Task: estimate the DFT-HSE06 result for LaZn3Si (space group I4mm).
Answer: DOS within ~0.2 eV of E_F 0.184 states/eV per atom

Q: What does DFT-r2SCAN give for LuHfGe4 (space group Pm)?
A: The frequency of the lowest Γ-point optical mode (negative values denote imaginary frequencies) is 83.57 1/cm.

Q: What does DFT-PBEsol give for ScZrRuCo (space group P4mm) (+2.4% biaxial strain in the (100) plane, other dimensions held)?
A: The frequency of the lowest Γ-point optical mode (negative values denote imaginary frequencies) is 109.7 1/cm.

Task: estimate the DFT-PBEsol result for ZnAl2SnN4 (space group Pm).
Answer: B_0 171 GPa

Q: What does rVV10 give for Te5Se3O16 (space group Pm)?
A: The m_e* is 1.01 m₀.

Q: What does DFT-PBEsol give for SnS (space group I41md)?
A: The frequency of the lowest Γ-point optical mode (negative values denote imaginary frequencies) is -66.97 1/cm.

Task: estimate the DFT-HSE06 result for BeCdSn2Sb2As2 (space group Fmm2).
Answer: computed band-gap energy 0.0 eV

Q: What does HSE06+D3 give for C3BrN (space group P21/m) (on the lattice of C3ClN)?
A: The computed minimum vertical band gap is 4.725 eV.

Q: What does DFT-PBEsol give for TiTa3Zr2N6 (space group R32)?
A: The B_0 is 313 GPa.

Q: What does rMS-RPBEl give for BaGeAs2O8 (space group C2/m) (-1% biaxial strain in the (001) plane)?
A: The E_strain is 2.058 meV/atom and the mean in-plane stress σ_∥ (positive = tensile) is -1.689 GPa.

Q: What does DFT-PBEsol give for Ge2STe (space group I-42d) (remark: without LO-TO splitting)?
A: The highest phonon wavenumber at q = 0 (without LO–TO splitting) is 200 1/cm.

Q: What does DFT-PBEsol give for BaAu2InS4 (space group I222)?
A: The enthalpy of formation is -0.8 eV atom⁻¹.

Task: estimate the vdW-DF-C09 result for La2GeCN4F2 (space group C2/m) (remark: doubtful: the cell and its end members may not have kept one structure).
Answer: enthalpy of mixing ΔH_mix from the Cmcm end members LaCN2F and LaGeN2F 38.70 meV/atom

Task: estimate the DFT-PBEsol result for LiYPdSn (space group F-43m).
Answer: hole conductivity effective mass (directional harmonic mean) 0.259 m₀, VRH shear modulus G 52.43 GPa, Hill-averaged Young's modulus 132.3 GPa, elastic stiffness coefficient c11 138.6 GPa and elastic stiffness coefficient c12 69.47 GPa

Q: What does DFT-PBEsol give for Sn2O (space group P-3m1)?
A: The DOS within ~0.2 eV of E_F is 0.446 states/eV per atom and the average Fermi velocity is 8.973 10⁵ m/s.

Task: estimate the DFT-HSE06 result for ScAl3O6 (space group P-6m2).
Answer: volume 10 Å³ per atom

Q: What does HSE12s give for Co2LiSn (space group Fm-3m) (on the lattice of Co2FeSn) (remark: doubtful; without LO-TO splitting)?
A: The highest phonon wavenumber at q = 0 (without LO–TO splitting) is 395 1/cm.

Q: What does PET-OMat-S (machine-learned potential) give for RbNbTe2 (space group P-6m2)?
A: The volume is 30 Å³ per atom.

Task: estimate the GAM result for NiPtAl2 (space group P4/mmm) (+1.6% uniaxial strain along [001]) (remark: without LO-TO splitting).
Answer: highest phonon wavenumber at q = 0 (without LO–TO splitting) 351 1/cm

Task: estimate the optB86b-vdW result for HgCd2TeSe2 (space group Cm).
Answer: computed band-gap energy 0.0 eV

Q: What does DFT-r2SCAN give for SnGeSi (space group P-3m1)?
A: The frequency of the lowest Γ-point optical mode (negative values denote imaginary frequencies) is 44.18 1/cm.

Q: What does MACE-MPA-0 (machine-learned potential) give for GaAl3N2P2 (space group P3m1)?
A: The volume is 16 Å³ per atom.

Q: What does DFT-PBEsol give for Li2Na2STe (space group P4mm)?
A: The enthalpy of formation is -0.9 eV atom⁻¹.

Q: What does DFT (LDA) give for LiPbNO (space group R3m) (remark: doubtful: the gap is so narrow that the bands may be crossed or inverted)?
A: The computed band-gap energy is 0.1 eV.

Task: estimate the DFT-r2SCAN result for NaAg2ScCl6 (space group R-3) (-1% uniaxial strain along [1-100]).
Answer: lattice parameter c 17.78 Å, crystallographic density D_x 3.453 g/cm^3, average nearest-neighbor distance 2.548 Å, distance from scandium to the closest atom in its first coordination shell 2.495 Å, first-shell Sc bond distance (max.) 2.498 Å and average transverse strain 0.343 %

Q: What does DFT-r2SCAN give for AgAlS2 (space group Pna21) (at 4 GPa)?
A: The volume is 20 Å³ per atom.
As measured, AgAlS2 (P3m1) at ambient pressure has a volume of 18.14 Å³/atom (diffraction).

Q: What does DFT-HSE06 give for Au2In3Sb (space group P-4m2)?
A: The frequency of the lowest Γ-point optical mode (negative values denote imaginary frequencies) is 45.03 1/cm.

Q: What does DFT-HSE06 give for GeSb2Se2Te2 (space group R-3m) (-2% biaxial strain in the (10-10) plane)?
A: The volume is 26 Å³ per atom.

Task: estimate the G0W0+BSE result for 3R beta-CuCNS.
Answer: refractive index at 589 nm including excitonic effects 2.305

Q: What does DFT-PBEsol give for SrAgZn (space group Imm2)?
A: The B_0 is 45 GPa.

Q: What does optB88-vdW give for HgHI (space group P1)?
A: The frequency of the lowest Γ-point optical mode (negative values denote imaginary frequencies) is -49.40 1/cm.

Task: estimate the DFT-r2SCAN result for CaPtBN (space group P4/nmm).
Answer: frequency of the lowest Γ-point optical mode (negative values denote imaginary frequencies) 106.9 1/cm